Computed values

Task: estimate the r2SCAN meta-GGA result for In2W3N6 (P6322, no. 182).
Answer: mass per unit volume 11.45 g/cm^3, energy above the lowest-energy combination of other phases 78 meV atom⁻¹, atomization energy per atom 5.55 eV atom⁻¹ and density of states at the Fermi level 0.04 per eV per atom

Q: What does r2SCAN meta-GGA give for the (3 1 0) Mg4HgS5 surface (I-4, no. 82)?
A: The surface formation energy is 0.70 J/m2.

Q: What does r2SCAN meta-GGA give for Ca3GaO (Imma)?
A: The mass per unit volume is 3.15 g/cm^3, the atomization energy per atom is 3.90 eV atom⁻¹ and the density of states at the Fermi level is 0.725 per eV per atom.

Q: What does r2SCAN meta-GGA give for a neutral Mg vacancy in Mg2NiRhAs2 (P-4m2) (Mg-rich)?
A: The defect formation enthalpy ΔHf is -1.59 eV.

Task: estimate the r2SCAN meta-GGA result for SrNbO3F (Pna21, no. 33).
Answer: calculated bandgap energy 3.64 eV

Task: estimate the the study of doping limits (r2SCAN, against HSE06's band edges) result for CuTi5TaO13 (Cm, no. 8).
Answer: CBM energy minus n-type Fermi-level pinning energy 1.53 eV

Q: What does r2SCAN meta-GGA give for TbBeP (P63/mmc, no. 194) (remark: 4f moments left out)?
A: The magnetic moment per atom is 0.00 μB/atom.

Q: What does r2SCAN+rVV10 give for orthorhombic antiperovskite Ba3SiO?
A: The mean surface energy of the equilibrium morphology is 0.61 J/m2, the fractional area of the dominant set of symmetry-equivalent faces on the Wulff polyhedron is 62 %, the equilibrium morphology flatness is 1.03, the degree of elongation of the equilibrium particle shape is 1.04, the Wadell sphericity of the Wulff polyhedron is 0.92 and the nanoparticle formation energy (size 5 nm) is -1.297 eV atom⁻¹.

Task: estimate the the study of doping limits (r2SCAN+rVV10, against HSE06's band edges) result for KInTe2 (I4/mcm, no. 140).
Answer: CBM energy minus n-type Fermi-level pinning energy -0.40 eV

Task: estimate the r2SCAN meta-GGA result for Hf2Ta4Rh5Ir2Sb7 (C2).
Answer: calculated direct band gap 1.38 eV

Task: estimate the HSE06 hybrid DFT result for Ta2O5 (Pmmn, no. 59).
Answer: magnetic moment per atom 0.00 μB/atom

Q: What does HSE06+D3 give for GeSi9 (R3m, no. 160)?
A: The magnetic moment per atom is 0.00 μB/atom.

Q: What does HSE06 hybrid DFT give for Al2SiO5 (C2/c, no. 15)?
A: The calculated direct band gap is 7.99 eV.
When Al2SiO5 (Pnma) is measured, the band gap is 9.1 eV (single crystal, XPS valence edge plus core-level electron energy loss onset).

Task: estimate the r2SCAN+rVV10 result for Cs8PdI6 (I4/mmm).
Answer: ΔHf -1.40 eV atom⁻¹

Task: estimate the r2SCAN+D4 result for Ge3I4Br2 (C2/m, no. 12).
Answer: calculated direct band gap 2.29 eV

Task: estimate the r2SCAN meta-GGA result for La2CoRu (Amm2).
Answer: magnetic moment per atom 0.00 μB/atom

Task: estimate the r2SCAN+rVV10 result for the (0 0 1) Eu3IrC4 surface (C2/m, no. 12).
Answer: surface formation energy 0.97 J/m2

Task: estimate the r2SCAN meta-GGA result for MgHgO2 (P63/mmc).
Answer: atomic volume 13.3 Å^3/atom

Task: estimate the r2SCAN meta-GGA result for the (0 1 2) PbLa7GaAl7O24 surface (P1, no. 1).
Answer: surface formation energy 1.57 J/m2

Q: What does r2SCAN meta-GGA give for Ba2ThTa2N6 (I4/mmm, no. 139)?
A: The atomic volume is 16.2 Å^3/atom.

Task: estimate the r2SCAN meta-GGA result for the (0 1 0) FeSiP6 surface (C2/m, no. 12) (non-spin-polarized).
Answer: surface formation energy 1.14 J/m2

Task: estimate the r2SCAN meta-GGA result for LiAlGeSiN4 (I-4, no. 82).
Answer: mass per unit volume 3.91 g/cm^3, energy above the lowest-energy combination of other phases 43 meV atom⁻¹ and atomization energy per atom 5.13 eV atom⁻¹

Task: estimate the r2SCAN meta-GGA result for the (0 1 1) SnGeO4 surface (P21/c, no. 14).
Answer: surface formation energy 1.13 J/m2

Task: estimate the r2SCAN meta-GGA result for NaCuSe (Pnma).
Answer: shear modulus 8 GPa and modulus of elasticity in tension 21 GPa